Within the learned potential PET-MAD, at its own relaxed structure and not DFT's, Na2OsP (P4/nmm, tetragonal) is found to have a volume V after geometry optimisation with a machine-learned force field of 23.28 Å3/atom, a MLIP formation energy (MLIP-relaxed structures) of -0.303 eV atom⁻¹ and a ML-potential decomposition energy (negative if stable, all structures relaxed with the same potential) of 103 meV per atom.
K4SmZn3 (P-3m1, trigonal) was studied in the learned potential PET-OMat, at its own relaxed structure and not DFT's, where its volume V after geometry optimisation with a machine-learned force field equals 44.47 Å3/atom, its MLIP formation energy (MLIP-relaxed structures) equals -0.140 eV atom⁻¹ and its ML-potential decomposition energy (negative if stable, all structures relaxed with the same potential) equals 38 meV per atom.
LiFeO2 (lithium iron(III) oxide) (P3m1, trigonal) was studied in the learned potential PET-OMATPES, at its own relaxed structure and not DFT's, where its volume V after geometry optimisation with a machine-learned force field equals 9.81 Å3/atom, its MLIP formation energy (MLIP-relaxed structures) equals -1.828 eV atom⁻¹ and its ML-potential decomposition energy (negative if stable, all structures relaxed with the same potential) equals 34 meV per atom. Measurements on LiFeO2 (alloy, Fm-3m) find a formation enthalpy of -750.7 kJ/mol (solution calorimetry).
Within the learned potential PET-MAD, at its own relaxed structure and not DFT's, CsZrTc2Te6 (P-1) is found to have a volume V after geometry optimisation with a machine-learned force field of 35.68 Å3/atom, a MLIP formation energy (MLIP-relaxed structures) of -0.655 eV atom⁻¹ and a ML-potential decomposition energy (negative if stable, all structures relaxed with the same potential) of 54 meV per atom.